Simulation summary

Task: estimate the revTPSS result for La4SnPbGe4 in P4/m (remark: doubtful: it includes the strain energy of another functional's geometry).
Answer: formation energy -0.9 eV per atom

Task: estimate the rev-vdW-DF2 result for AlMo₂Ti₂C₃ in P3m1 (remark: doubtful: it includes the strain energy of another functional's geometry).
Answer: formation energy -0.5 eV per atom

Q: What does rVV10 give for CoI₃ in R3̄?
A: The formation energy is -0.5 eV per atom.

Task: estimate the r²SCAN result for PtCo₅Fe₃ in Imm2.
Answer: formation energy -0.1 eV per atom

Q: What does r2SCAN+rVV10 give for Zn₂CoFeHf₈ in I4/mmm?
A: The formation energy is -0.2 eV per atom.

Q: What does HSE06+D3(BJ) give for an isolated sheet of PtHfSe₂Te₂ in Cm (1-layer slab) (remark: doubtful: it includes the strain energy of another functional's geometry)?
A: The formation energy is -0.6 eV per atom.

Q: What does PET-OMAD-S (machine-learned potential) give for MgZr2Rh in P4mm?
A: The formation energy is -0.4 eV per atom.

Q: What does GGA-PBEsol give for Sr₈BaAs₆ in R3̄?
A: The formation energy is -1.1 eV per atom.

Experimentally, Al3Zr2 (Fdd2) has a formation enthalpy of -270 kJ/mol, or -0.57 eV/atom (Knudsen effusion).
Q: What does WC give for Al₃Zr₂ in Fdd2 (remark: doubtful: it includes the strain energy of another functional's geometry)?
A: The formation energy is -0.5 eV per atom.

Q: What does GGA-PBEsol give for Al₃Ga₄P₇ in I4̄m2?
A: The formation energy is -0.5 eV per atom.

Q: What does BLYP give for SrPdP in P-6m2 (remark: doubtful: it includes the strain energy of another functional's geometry)?
A: The formation energy is -1.1 eV per atom.

Q: What does MACE-MPA-0+D3(BJ) (machine-learned potential) give for W2S3Te in P2/m?
A: The formation energy is -0.7 eV per atom.

Q: What does GGA-PBEsol give for BeLiN in P2₁/c?
A: The formation energy is -0.9 eV per atom.

Task: estimate the r2SCAN+rVV10 result for Mo₃Ta₄ in C2/m (remark: doubtful: it includes the strain energy of another functional's geometry).
Answer: formation energy -0.2 eV per atom

Task: estimate the rVV10 result for Cr₂TiTe₂S₄ in Cm.
Answer: formation energy -0.7 eV per atom

Q: What does r2SCAN+rVV10 give for Ti2Rh3 in I4/mmm (remark: doubtful: it includes the strain energy of another functional's geometry)?
A: The formation energy is -0.7 eV per atom.